Computed values

* ordered Sn$_{0.25}$Ge$_{0.375}$Si$_{0.375}$ (space group No. 6), +1.2% (001) biaxial strain: GFN1-xTB (tight binding) volume 25.5 Å³ per atom
* K2MnF4 (space group I4/mmm): GGA-PBE (remark: doubtful: it includes the strain energy of another functional's geometry) formation energy -2.57 eV per atom
* Cs2IrCl3I3 (space group R3m): GGA-PBE density of states within about 0.2 eV of the Fermi level 0.798 states/eV per atom, spin polarisation near the Fermi level -83.02 %, largest spin moment on one atom 0.498 μB
* ordered Al$_{0.25}$Ga$_{0.75}$N (space group No. 25): PBE+D3(BJ) volume 13.1 Å³ per atom
* Cu$_{2}$O (space group No. 224), +1.6% (001) biaxial strain: CHGNet 0.3.0 (machine-learned potential) lowest optical phonon at the zone centre (negative if imaginary) -66.52 cm⁻¹
* In$_{2}$AlAs$_{2}$Sb (space group No. 44), shear strain of +2.25% between the [010] and [001] directions: PBE+D3(BJ) energy relative to the unstrained cell 1.539 meV/atom, shear stress 0.767 GPa
* Li$_{3}$VNi$_{3}$O$_{8}$ (space group No. 166): GGA-PBE density of states within about 0.4 eV of the Fermi level 0.403 states/eV per atom, spin polarisation near the Fermi level 86.05 %, largest spin moment on one atom 0.967 μB
* GdMo$_{2}$Co$_{10}$ (space group No. 71): PBE+U volume 12.8 Å³ per atom
* FeZnTe2 (space group P-4m2), +3.6% uniaxial strain along [110], other dimensions held: rev-vdW-DF2 mean distance to the nearest neighbour 2.669 Å, shortest distance from Fe to its first shell of neighbours 2.669 Å, longest distance from Fe to its first shell of neighbours 2.960 Å
* LiO$_{3}$Cl (space group No. 11): PBEsol+D3 (remark: doubtful: it relaxed to a cell whose proportions differ from the given one's by over 8%) volume 11.6 Å³ per atom
* Ge$_{7}$Si$_{5}$ (space group No. 8), shear strain of +4.5% between the [001] and [010] directions: Tersoff (force field) energy relative to the unstrained cell 7.391 meV/atom, shear stress 2.436 GPa
* Nb$_{2}$WCrN$_{4}$ (space group No. 38), +1% (001) biaxial strain: GGA-PBE magnetic moment 0.20 μB per atom
* KCoVO$_{4}$ (space group No. 62): PBE+U volume 15.3 Å³ per atom
* B1 ScSb, -1% uniaxial strain parallel to [001]: DFT-LDA (remark: without LO-TO splitting) highest zone-center phonon 242 cm⁻¹
* FeAl$_{4}$O$_{7}$ (space group No. 63): PBE+U largest spin moment on one atom 3.760 μB
* ordered Ta$_{0.125}$Nb$_{0.875}$P (space group No. 10): GGA-PBE density of states within about 0.4 eV of the Fermi level 0.708 states/eV per atom
* TiSnSi$_{2}$O$_{8}$ (space group No. 115): HSE03 calculated smallest direct gap 5.151 eV
* CaF$_{2}$ (space group No. 225), +1.2% (001) biaxial strain: PET-OMat-S+D3(BJ) (machine-learned potential) energy relative to the unstrained cell 2.174 meV/atom, mean in-plane stress, positive in tension 2.090 GPa
* BaPbZr2O6 (space group P4/mmm): DFT-LDA (remark: doubtful) hole mass (harmonic mean over directions) 1.496 m_e
* TaIrSi$_{2}$ (space group No. 31), -3% (001) biaxial strain: GGA-PBE lattice constant a 4.002 Å, lattice constant b 5.434 Å, lattice constant c 5.194 Å, density 12.62 g/cm³, mean distance to the nearest neighbour 2.510 Å, shortest distance from Si to its first shell of neighbours 2.462 Å
* NiAs-type VP (space group No. 194): GGA-PBEsol density of states within about 0.2 eV of the Fermi level 0.599 states/eV per atom
* PbPdO$_{2}$ (space group No. 74): MACE-MPA-0 (machine-learned potential) formation energy -0.93 eV per atom
* CsNiCl3-type CsCdBr$_{3}$, -0.5% uniaxial strain parallel to [0001]: GGA-PBEsol lattice constant a 7.625 Å, lattice constant c 6.671 Å, density 4.795 g/cm³, mean distance to the nearest neighbour 2.977 Å, shortest distance from Cd to its first shell of neighbours 2.768 Å, longest distance from Cd to its first shell of neighbours 2.768 Å; vs experiment: unstrained CsCdBr3 (P63/mmc): a = 7.681, c = 6.726 Å; unstrained CsCdBr3 (hexagonal, P63/mmc): density = 4.77 g/cm³
* Ge$_{4}$S$_{5}$TeSe$_{2}$ (space group No. 8): GGA-PBE density of states within about 0.4 eV of the Fermi level 0.302 states/eV per atom
* vacancy-ordered double perovskite Cs$_{2}$PtI$_{6}$: PET-OMat-S (machine-learned potential) volume 45.3 Å³ per atom; vs experiment: volume = 40.73 Å³/atom (diffraction)
* HfMo (space group No. 65): MACE-MPA-0 (machine-learned potential) lowest optical phonon at the zone centre (negative if imaginary) 114.4 cm⁻¹
* FeRu (space group No. 123), -0.5% uniaxial strain parallel to [100]: GGA-PBEsol (remark: doubtful) lowest optical phonon at the zone centre (negative if imaginary) 164.9 cm⁻¹
* Pb2SSe (space group R-3m): TPSS calculated band gap 0.43 eV; vs experiment: PbS0.5Se0.5 (alloy, Fm-3m): band gap = 0.33 eV (300 K)
* Cd$_{4}$ZnHgTe$_{6}$ (space group No. 6), +2.25% uniaxial strain parallel to [010]: r²SCAN electron effective mass 0.07 electron masses
* ordered Hf$_{0.8}$Zr$_{0.2}$N (space group No. 139): r²SCAN density of states within about 0.2 eV of the Fermi level 0.293 states/eV per atom
* TlPI$_{4}$ (space group No. 65): revPBE+D3(BJ) volume 39.4 Å³ per atom
* TiMoN$_{2}$ (space group No. 187), using the ZrMoN$_{2}$ cell parameters: GGA-PBEsol lowest optical phonon at the zone centre (negative if imaginary) 185.6 cm⁻¹